Computed values

According to GGA-PBE, AcCdTl in P-62m has a mean atomic volume of 31.3 Å³/atom.

At the r²SCAN+rVV10 level, BaCa2Sb2 in P-3m1 shows a mean atomic volume of 38.5 Å³/atom.

According to r²SCAN, V<sub>2</sub>ReN<sub>2</sub> in I4/mmm has a ΔH<sub>f</sub> of -0.93 eV per atom.

At the optB86b-vdW level, LiZrPtIn in F-43m shows a net magnetization of 0.00 Bohr magnetons per atom.

According to a test of r²SCAN+U's magnetic order (no splitting calculated), thortveitite-type Mn<sub>2</sub>P<sub>2</sub>O<sub>7</sub> in C2/m has a mean AM spin splitting at the HSE06 level of 0.000 eV.

According to r²SCAN, MnRh<sub>2</sub>Se<sub>4</sub> in Fd-3m has a largest atom-resolved magnetic moment of 4.13 μ_B, a net magnetization of 0.00 T and a ferromagnetic stabilization energy relative to the lowest competing magnetic order of -74 meV per magnetic atom.

According to r²SCAN, Mn3Zn2 in Cmcm has a ρ of 6.84 g/cm³, an E<sub>compound</sub> − E<sub>competing</sub> phases of 19 meV per atom, an energy of cohesion of 2.61 eV per atom and a total DOS at the Fermi energy of 0.57 per eV per atom.

At the GW (G₀W₀@r²SCAN) level, ZnS2O7 in P-1 shows a calculated VBM–CBM gap of 8.76 eV.

At the r²SCAN+rVV10 level, TaSI<sub>3</sub> in P2/c shows a ρ of 5.80 g/cm³, an E<sub>compound</sub> − E<sub>competing</sub> phases of 74 meV per atom and an energy of cohesion of 3.76 eV per atom.

At the r²SCAN level, Zr<sub>2</sub>Cr<sub>3</sub>B<sub>14</sub> in P-6m2 shows a ΔH<sub>f</sub> of -0.41 eV per atom.

According to r²SCAN+rVV10, LiSr3BeAs3 in P21/m has a ΔH<sub>f</sub> of -1.16 eV per atom.

At the AFQMC on cohesion (with the RPA's size correction) level, zinc-blende AlP shows an E<sub>coh</sub> (AFQMC) of 4.32 eV per atom and a proportion of the cohesion energy arising from correlation effects of 38 %. Experimentally, it has a cohesive energy of 197.6 kcal/mol, or 4.284 eV per atom (atomization energy per formula unit).

According to HSE, NaHoF<sub>4</sub> in P3 has a ρ of 6.09 g/cm³ and an E<sub>compound</sub> − E<sub>competing</sub> phases of -37 meV per atom.

According to r²SCAN, LiGdSn<sub>2</sub> in Cmcm has a ΔH<sub>f</sub> of -0.53 eV per atom.

At the r²SCAN+rVV10 level, chalcopyrite AuInS<sub>2</sub> shows a ρ of 6.55 g/cm³, an E<sub>compound</sub> − E<sub>competing</sub> phases of 145 meV per atom and an energy of cohesion of 3.52 eV per atom.

At the DD-RSH-CAM with spin-orbit coupling level, KSeH in P2<sub>1</sub>/m shows a calculated VBM–CBM gap of 5.20 eV.

At the DD-r²SCANH level, zircon-type ScPO<sub>4</sub> in I4<sub>1</sub>/amd shows a calculated VBM–CBM gap of 8.23 eV. Experimentally, it has an optical gap of 7.5 eV (powder, exciton peak in VUV luminescence excitation spectrum).

According to GGA-PBE, (H<sub>3</sub>O)CaF<sub>3</sub> in R3c has a net magnetization of 0.00 Bohr magnetons per atom.

At the r²SCAN level, K<sub>3</sub>AlZrBr<sub>10</sub> in P1 shows a ΔH<sub>f</sub> of -1.72 eV per atom.

At the HSE level, MgSn2WO6 in R3m shows a calculated lowest direct bandgap of 3.07 eV.

According to r²SCAN, SrHgSn in P63mc has a ΔH<sub>f</sub> of -0.64 eV per atom.

According to r²SCAN+rVV10, Nd<sub>2</sub>GeS in P4/mmm has a mean atomic volume of 25.8 Å³/atom.

According to r²SCAN+U+rVV10, MnBr in P21/m has a ρ of 4.43 g/cm³ and an E<sub>compound</sub> − E<sub>competing</sub> phases of 300 meV per atom.

According to HSE, LuAgSe<sub>2</sub> in R-3m has a calculated VBM–CBM gap of 2.53 eV.